DFT results

Within PBEsol, K2MoCl3Br3 (R3m) is found to have a magnetic moment of 0.2 μB per atom.

Within WC, tetragonal Ta3W3N4 (No. 99) (uniaxially strained by +1.5% along [001]) is found to have a near-Fermi-level density of states (DOS, window half-width ≈ 0.2 eV) of 0.267 states/eV per atom.

HfTa3C4 (Pm-3m) was studied in PBE, where its isotropic Poisson ratio (VRH) equals 0.204, its polycrystalline longitudinal sound velocity equals 6.573 km s⁻¹, its transverse elastic wave velocity in the polycrystal equals 4.006 km s⁻¹ and its Debye characteristic temperature from elastic data equals 583.8 K.

Ca2TiSnO6 (Fm-3m) was studied in vdW-DF-C09, where its lowest zone-center optical phonon frequency (negative if imaginary) equals -227.7 1/cm.

tetragonal aluminum niobate (No. 115) (at 12 gigapascals) was studied in PBE (remark: doubtful), where its electron band mass equals 0.71 m_0.

Within PBE, tetragonal Tm4Mn3Al16 (No. 123) is found to have a cell volume per atom of 18 Å³/atom.

AgCuAl (Imm2) (at 1.5 GPa) was studied in PBEsol, where its cell volume per atom equals 14 Å³/atom.

Within MACE-MPA-0 (machine-learned potential), MnTiAsBi (P3m1) is found to have an elastic stiffness constant C44 of 68.78 GPa, an isotropic Poisson ratio (VRH) of 0.245, a polycrystalline longitudinal sound velocity of 3.938 km s⁻¹, a transverse elastic wave velocity in the polycrystal of 2.289 km s⁻¹ and a Debye characteristic temperature from elastic data of 278.2 K.

Within PBEsol, InGaO3 (Cm) (-2% uniaxial strain along [010]) is found to have a strain energy E_s of 3.348 meV/atom and a uniaxial stress σ (positive in tension) of -4.546 GPa.

orthorhombic Mo6BC3 (No. 38) was studied in r²SCAN+rVV10+SOC, where its E_form equals 0.1 eV per atom.

Cu3TeS3Cl (R3m) (-0.8% biaxial strain in the (10-10) plane) was studied in PBE+D3(BJ), where its theoretical direct band gap equals 0.840 eV.

w-boron nitride (under biaxial strain of +0.5% in the (10-10) plane) was studied in LDA, where its cell volume per atom equals 6 Å³/atom. Experiment gives unstrained BN (F-43m) a volume of 5.91 Å³/atom (diffraction).

Within PET-OMat-S (machine-learned potential), orthorhombic ordered Cs0.5K0.5Cl (No. 63) is found to have an E_form of -2.1 eV per atom.

Within LDA, cubic iron (No. 225) is found to have a density ρ of 9.600 g/cm3, a ⟨d_NN⟩ of 2.391 Å, a lattice parameter a of 3.381 Å and an average of the 12 shortest interatomic distances from the Fe site of 2.391 Å. Experiment gives Fe (α (bcc), Im-3m) a density of 7.86 g/cm³.

hexagonal barium zirconium sulfide (No. 194) was studied in r2SCAN, where its E_form equals -2.1 eV per atom.

monoclinic ordered Ge0.75Si0.25O2 (No. 10) (under biaxial strain of +1% in the (100) plane) was studied in PBE, where its cell volume per atom equals 9 Å³/atom.